Compound	Symmetry	experiment	Functional	Result
rock-salt CrN	Fm-3m	-	r2SCAN+rVV10	C33 627 GPa; C44 160 GPa; C66 160 GPa
ZrSiO₄	I4₁/amd	a = 6.616 Å (zircon, X-ray diffraction)	revPBE+D3	lattice parameter a 6.627 Å; cell length c 6.013 Å
AlB2-type LuB₂	-	a = 3.244, c = 3.706 Å (diffraction)	optB88-vdW	lattice parameter a 3.232 Å; cell length c 3.708 Å
Hf₂Au	I4/mmm	-	HSE06, corrected for spin-orbit coupling	formation energy per atom -0.47 eV per atom